Calculated properties

When a neutral missing La atom in La$_{2}$Pd$_{5}$Au$_{5}$ (P$\bar{3}$m1, #164) (36-atom cell, from the pure elements) is calculated with DFT (PBE), the formation energy is 4.3 eV.

We ran DFT (r2SCAN) on CuZnSe$_{2}$ (R3m, #160) and found that its theoretical band gap is 0.0 eV.

We ran DFT (r2SCAN) on a neutral Cu vacancy in NiAs-type SnCu (P63/mmc) (32-atom cell) and found that its density of states within about 0.4 eV of the Fermi level is 0.290 states/eV per atom.

We ran DFT (PBEsol) on InGaAsP (Pmn21) and found that its theoretical band gap is 0.5 eV.

We ran PET-OMat-S (machine-learned potential) on the InAl$_{4}$P$_{3}$As$_{2}$ (11$\bar{2}$0) surface (R3m, #160) (8.0 Å film) and found that its surface energy is 0.7 J/m².

When a neutral missing Se atom (site 5 of 7) in W$_{4}$Se$_{7}$Te (P3m1, #156) (36-atom cell) is calculated with HSEsol, the theoretical widest gap near the Fermi level is 0.871 eV and the theoretical gap between filled and empty levels is 0.871 eV.

When Ca$_{8}$Bi$_{3}$SbO$_{2}$ (Amm2, #38) is calculated with DFT (PBE), the formation energy is -1.5 eV per atom.

We ran DFT (PBEsol) on a neutral missing Na atom (4-fold site) in Na$_{6}$LiAgS$_{4}$ (P$\bar{1}$, #2) (24-atom cell) and found that its mean outward shift of the defect site's first shell of neighbours is 0.276 Å and its largest shift of a host atom is 0.760 Å.

We ran HSE03 on the MgZn$_{3}$O$_{4}$ (11$\bar{2}$0) surface (R$\bar{3}$m, #166) (7.6 Å film) (remark: doubtful: the step to a band edge, which was taken from another method's bands, may not hold here) and found that its theoretical smallest direct gap is 1.516 eV. Measurements on Mg0.25Zn0.75O (alloy, wurtzite, P63mc) find a band gap of 3.8 eV (film, 300 K, optical absorption).

We ran DFT (PBEsol) on the Au (111) surface (16.5 Å film) and found that its mean distance to the nearest neighbour is 2.901 Å, its distance between the film's outermost nuclei is 14.24 Å and its shortest distance between two atoms is 2.899 Å.

When a P substitutional on O in ferroelectric NaNO$_{2}$ (1 in 16) is calculated with DFT (PBEsol), the substitution energy is 3.8 eV.

We ran DFT (PBE) on a neutral missing Sr atom in SrRuO$_{3}$ (Cmcm, #63) (30-atom cell, from the pure elements) and found that its formation energy is 5.0 eV.